Simulation summary

DFT-PBEsol run on ZrY2O5 (Pnma) finished: length of lattice vector a = 10.59 Å, cell length b = 3.702 Å, unit-cell parameter c = 11.43 Å, ρ = 5.175 g/cm^3, mean distance to the closest neighbouring atom = 2.114 Å, min. O–1NN distance = 1.957 Å
DFT-r2SCAN run on InAlScYN4 (Cm) finished: length of lattice vector a = 10.61 Å, cell length b = 3.171 Å, unit-cell parameter c = 5.783 Å, ρ = 5.696 g/cm^3, mean distance to the closest neighbouring atom = 2.133 Å, β angle of the conventional unit cell = 96.21 deg
DFT-PBEsol run on cubic caesium lead fluoride finished: length of lattice vector a = 4.817 Å, ρ = 5.900 g/cm^3, mean distance to the closest neighbouring atom = 2.608 Å [experiment: a = 4.81 Å (perovskite, high-temperature form), density 6 g/cm³]
DFT-PBE run on ilmenite-type sodium metabismuthate, under an applied pressure of 1.5 GPa finished: length of lattice vector a = 5.646 Å, unit-cell parameter c = 16.00 Å, ρ = 6.317 g/cm^3, mean distance to the closest neighbouring atom = 2.169 Å, min. Bi–1NN distance = 2.122 Å, longest center-to-vertex distance in the Bi coordination polyhedron = 2.176 Å [experiment: NaBiO3 (R-3) at ambient pressure: a = 5.567, c = 15.989 Å (neutron powder diffraction), density 6.5 g/cm³ (given as relative density)]
DFT-PBEsol run on MoLi3F6 (Fm-3m), under an applied pressure of 15 GPa finished: length of lattice vector a = 7.454 Å, ρ = 3.701 g/cm^3, mean distance to the closest neighbouring atom = 1.959 Å
DFT-PBE run on WC-type tungsten mononitride, +3% isotropic strain within the (0001) plane finished: length of lattice vector a = 2.953 Å, unit-cell parameter c = 2.848 Å, ρ = 15.27 g/cm^3, mean distance to the closest neighbouring atom = 2.221 Å, min. W–1NN distance = 2.221 Å, longest center-to-vertex distance in the W coordination polyhedron = 2.221 Å [experiment: unstrained WN (P-6m2): a = 2.89, c = 2.83 Å (diffraction); unstrained WN (hexagonal, P-6m2): density 15940 kg/m³]
DFT-PBE run on half-Heusler NiTiSi, under uniaxial strain of +0.8% in the [111] direction finished: length of lattice vector a = 5.583 Å, ρ = 5.140 g/cm^3, mean distance to the closest neighbouring atom = 2.413 Å, min. Si–1NN distance = 2.413 Å, longest center-to-vertex distance in the Si coordination polyhedron = 2.431 Å, average strain perpendicular to the loading direction = -0.184 %
DFT-r2SCAN run on Al2GaSrSi (P-3m1) finished: length of lattice vector a = 4.167 Å, unit-cell parameter c = 15.45 Å, ρ = 3.422 g/cm^3, mean distance to the closest neighbouring atom = 2.688 Å, min. Al–1NN distance = 2.550 Å, longest center-to-vertex distance in the Al coordination polyhedron = 2.952 Å
DFT-PBE run on CsAg3O2 (P-3m1), -1.6% biaxial strain in the (0001) plane finished: length of lattice vector a = 5.708 Å, unit-cell parameter c = 5.790 Å, ρ = 4.965 g/cm^3, mean distance to the closest neighbouring atom = 2.355 Å, min. Cs–1NN distance = 3.665 Å, longest center-to-vertex distance in the Cs coordination polyhedron = 4.065 Å
DFT-PBEsol run on Cd5STe4 (R3m), under uniaxial strain of +0.8% in the [11-20] direction finished: length of lattice vector a = 4.496 Å, unit-cell parameter c = 55.03 Å, ρ = 5.679 g/cm^3, mean distance to the closest neighbouring atom = 2.723 Å, min. Te–1NN distance = 2.786 Å, longest center-to-vertex distance in the Te coordination polyhedron = 2.814 Å
PBE+D3(BJ) run on Mo2W2SeS7 (Cm) finished: length of lattice vector a = 24.99 Å, cell length b = 3.166 Å, unit-cell parameter c = 5.481 Å, ρ = 6.773 g/cm^3, mean distance to the closest neighbouring atom = 2.413 Å, β angle of the conventional unit cell = 102.7 deg
PBE+D3(BJ) run on Mo2V2S7Se (Pm) finished: length of lattice vector a = 5.472 Å, cell length b = 3.161 Å, unit-cell parameter c = 11.90 Å, ρ = 4.819 g/cm^3, mean distance to the closest neighbouring atom = 2.379 Å, β angle of the conventional unit cell = 90.02 deg
PBE+U run on VAgNaF6 (P1) finished: length of lattice vector a = 5.361 Å, cell length b = 9.449 Å, unit-cell parameter c = 9.468 Å
DFT-PBEsol run on TaScSrBaO6 (F-43m) finished: length of lattice vector a = 8.122 Å, ρ = 6.779 g/cm^3, mean distance to the closest neighbouring atom = 2.169 Å
DFT-PBEsol run on orthorhombic chromium(III) vanadate (Cmcm) (remark: not the ground state) finished: length of lattice vector a = 5.533 Å, cell length b = 8.222 Å, unit-cell parameter c = 5.998 Å, ρ = 4.063 g/cm^3, mean distance to the closest neighbouring atom = 1.751 Å, min. O–1NN distance = 1.664 Å [experiment: a = 5.589, b = 8.252, c = 5.993 Å (on the paper's own axes)]
DFT-PBEsol run on Zr3N2O3 (Cmc21), +2.25% isotropic strain within the (001) plane finished: length of lattice vector a = 4.041 Å, cell length b = 10.93 Å, unit-cell parameter c = 10.55 Å, ρ = 4.985 g/cm^3, mean distance to the closest neighbouring atom = 2.095 Å, min. Zr–1NN distance = 2.039 Å
DFT-r2SCAN run on InSnAg4 (R3), under an applied pressure of 8 GPa finished: length of lattice vector a = 5.188 Å, unit-cell parameter c = 13.87 Å, ρ = 10.25 g/cm^3, mean distance to the closest neighbouring atom = 2.883 Å, average distance from the Ag site to the atoms in its nearest-neighbour shell = 2.918 Å
DFT-PBEsol run on PdTiSi2 (Pmc21), +3% isotropic strain within the (001) plane finished: length of lattice vector a = 3.843 Å, cell length b = 4.900 Å, unit-cell parameter c = 6.270 Å, ρ = 5.919 g/cm^3, mean distance to the closest neighbouring atom = 2.488 Å, min. Si–1NN distance = 2.479 Å
DFT-PBEsol run on H2TeO3 (P1), at 10 GPa finished: length of lattice vector a = 3.912 Å, cell length b = 5.012 Å, unit-cell parameter c = 5.490 Å, ρ = 5.702 g/cm^3, mean distance to the closest neighbouring atom = 1.250 Å, min. H–1NN distance = 1.006 Å [experiment: H2TeO3 (phase not stated) at ambient pressure: density 3 g/cm³ (298 K)]
DFT-PBEsol run on ZrPbSr2O6 (P4/mmm), under an applied pressure of 3 GPa finished: length of lattice vector a = 4.158 Å, unit-cell parameter c = 8.267 Å, ρ = 6.619 g/cm^3, mean distance to the closest neighbouring atom = 2.232 Å, min. O–1NN distance = 2.028 Å, longest center-to-vertex distance in the O coordination polyhedron = 2.105 Å
DFT-PBE run on Al2CuNi (P4/mmm), +2% isotropic strain within the (001) plane finished: length of lattice vector a = 2.986 Å, unit-cell parameter c = 5.763 Å, ρ = 5.693 g/cm^3, mean distance to the closest neighbouring atom = 2.539 Å, min. Ni–1NN distance = 2.522 Å, longest center-to-vertex distance in the Ni coordination polyhedron = 2.522 Å
DFT-PBE run on cubic Ag2O (Pn-3m) finished: length of lattice vector a = 4.814 Å, ρ = 6.896 g/cm^3, mean distance to the closest neighbouring atom = 2.085 Å [experiment: a = 4.726 Å (cubic C3), density 7.14 g/cm³ (cubic, 289.65 K)]
PBE+U run on Y2EuS4 (I-42d) finished: length of lattice vector a = 8.501 Å, unit-cell parameter c = 8.468 Å
DFT-PBEsol run on Ge2Sb2Se2Te3 (Cm) finished: length of lattice vector a = 13.07 Å, cell length b = 5.838 Å, unit-cell parameter c = 9.272 Å, ρ = 6.137 g/cm^3, mean distance to the closest neighbouring atom = 2.745 Å, β angle of the conventional unit cell = 134.7 deg